DFT results

## ordered W0.25Mo0.75 (Cmmm), uniaxially strained by -4.5% along [010]
PET-OMAD-S (machine-learned potential) results
remark: without LO-TO splitting
highest zone-center phonon: 259 cm⁻¹

## Hg2MgSTe2 (Imm2), +2% uniaxial strain along [100]
LDA results
remark: doubtful: the pseudopotential, basis or grid may have caused an error; without LO-TO splitting
highest zone-center phonon: 360 cm⁻¹

## ordered Sn0.125Si0.875C (R3m)
PET-OMAD-S (machine-learned potential) results
remark: without LO-TO splitting
highest zone-center phonon: 902 cm⁻¹

## ReW3 (Immm), +4.5% [001] uniaxial strain, lateral dimensions fixed
EAM (force field) results
remark: without LO-TO splitting
highest zone-center phonon: 190 cm⁻¹

## PbSi2N4 (I-42d)
r²SCAN results
remark: without LO-TO splitting
highest zone-center phonon: 927 cm⁻¹

## rock-salt CsBr (Fm-3m), -3% biaxial strain in the (001) plane
PBE results
remark: without LO-TO splitting
highest zone-center phonon: 81 cm⁻¹
experiment: unstrained CsBr (Pm-3m): highest zone-centre phonon 76.39 cm⁻¹ (measured phonon dispersion)

## GeSi5C6 (P3m1), under biaxial strain of -4.5% in the (0001) plane, other dimensions fixed
SevenNet-l3i5 (machine-learned potential) results
remark: without LO-TO splitting
highest zone-center phonon: 931 cm⁻¹

## Cs2NaBr3 (P-3m1), on the lattice of Cs2NaCl3
PBEsol results
remark: without LO-TO splitting
highest zone-center phonon: 173 cm⁻¹

## rock-salt PbSe, uniaxially strained by +1.6% along [110]
LDA results
remark: without LO-TO splitting
highest zone-center phonon: 47 cm⁻¹
experiment: unstrained PbSe (NaCl type, Fm-3m): zone-centre TO phonon 44 cm⁻¹ (77 K)

## GeSi3 (P21/m)
PBEsol results
remark: without LO-TO splitting
highest zone-center phonon: 495 cm⁻¹
experiment: Si0.75Ge0.25 (diamond-type random alloy, Fd-3m): highest zone-centre phonon 502 cm⁻¹ (film, 300 K, Raman scattering)

## ordered Mo0.5W0.5S2 (P-6m2), under biaxial strain of +0.5% in the (0001) plane
GFN1-xTB (tight binding) results
remark: doubtful: it relaxed to a cell whose proportions differ from the given one's by over 8%; without LO-TO splitting
highest zone-center phonon: 442 cm⁻¹

## WTiC (P3m1)
MACE-MPA-0 (machine-learned potential) results
remark: without LO-TO splitting
highest zone-center phonon: 544 cm⁻¹